Computed values

crystal, symmetry, system, method, result, experiment
Bi₂SF₄, R3̄m, -, r²SCAN+rVV10, mean atomic volume 14.9 Å^3/atom, -
CdCa₂SrS₄, Cmmm, sodium at the calcium position, "r²SCAN, against HSE06's band edges", donor ionisation energy (EC − ED) 3.31 eV; acceptor energy level EA measured from the top of the valence band 0.33 eV; depth of the deepest CTL from the closest band edge 0.33 eV, -
DyRuSi2, Cmcm, -, GGA-PBEsol, formation enthalpy -0.84 eV atom⁻¹, -
MnB4, P21/c, no spin, r2SCAN meta-GGA, mean atomic volume 7.2 Å^3/atom, MnB4 (C2/m): volume = 7.33 Å³/atom (diffraction)